Simulation summary

formula; space group; case; observed; functional; remark; atomic volume [Å^3/atom]
CoFeB; Fmmm; -; -; MACE-MPA-0 (machine-learned potential); -; 8.9
Cu5Ca; P6/mmm; -; -; PBE; -; 15.4
FeTa3S6; P6_322; -; -; PET-OMat-S (machine-learned potential); -; 16.6
ordered WS1.5Se0.5; P2/m; -; -; PET-OMat-S+D3(BJ) (machine-learned potential); -; 18.2
GaInAsN; I2_12_12_1; -; -; PBEsol; -; 18.4
PbPtSTe; R3m; -; -; MACE-MPA-0 (machine-learned potential); -; 24.3
ordered Mg0.2Cd0.8Se0.4Te0.6; I-4m2; uniaxially strained by +0.75% along [110]; -; PBEsol; -; 31.3
Ni3PdGe4; Pm; -; -; PBE; -; 14.7
HfZr3Se8; P-3m1; -; -; PBE+D3(BJ); -; 24.3
ordered Ge0.75Sn0.25; P-4m2; -; -; GFN1-xTB (tight binding); -; 26.1
rocksalt SrSe; -; -; volume = 30.23 Å³/atom (diffraction); PBEsol; -; 29.9
WO2; R3m; -; WO2 (P21/c): volume = 11.09 Å³/atom (diffraction); PBE+D3(BJ); -; 11.6
PdNi3GeSi3; Pm; -2% uniaxial strain along [010]; -; PET-OMat-S (machine-learned potential); -; 13.2
CdAuGe8; Cmmm; -; -; PBEsol; -; 20.5
Pd6ScNaO8; Pm-3; -; -; LAK; -; 12.3
AgIn; R-3m; -; -; PET-MAD-S 1.6 (machine-learned potential); -; 20.6
Hf2VCN2; I4mm; -; -; PBEsol; not the ground state; 10.8
Ta2Nb2CN3; I4/mmm; -; -; PBEsol; -; 10.6
Cd3Zn3S5Se; P3m1; -; -; LDA; -; 22.0
VRbCl3; P6_3/mmc; -; volume = 25.77 Å³/atom (diffraction); MACE-MPA-0 (machine-learned potential); -; 26.7
Al4IrPd; P4/mmm; -; -; PET-OMat-S (machine-learned potential); -; 17.5
CuSr2SbO6; Fm-3m; uniaxially strained by +1% along [001]; -; MACE-MPA-0 (machine-learned potential); -; 12.9
ordered GaSe0.5S0.5; P-6m2; -; -; SevenNet-0+D3(BJ) (machine-learned potential); -; 23.2
MoHfN2; Pmm2; -; -; SevenNet-0 (machine-learned potential); -; 10.9
AlCo4SiO8; F-43m; uniaxially strained by +2.4% along [111]; -; PBE; -; 10.0
Pb3La5Br; P6_3/mcm; -; -; r2SCAN; -; 32.6
ordered Mg0.25Zn0.75S; Amm2; -; -; PBE+D3(BJ); -; 20.1
HgYCsSe3; Cmcm; -; volume = 30.65 Å³/atom (153 K, diffraction); r2SCAN; -; 32.0
PtFe3; P4/mmm; -; PtFe3 (Pm-3m): volume = 14.49 Å³/atom (diffraction); MACE-MPA-0 (machine-learned potential); -; 13.1
TiHf2C3; P-3m1; -; -; SevenNet-l3i5 (machine-learned potential); -; 11.8
ordered Sc0.75In0.25N; P2_1/m; -; -; PBE; -; 11.9
GaN; P-6m2; -; GaN (P63mc): volume = 11.52 Å³/atom (diffraction); revTPSS; -; 10.0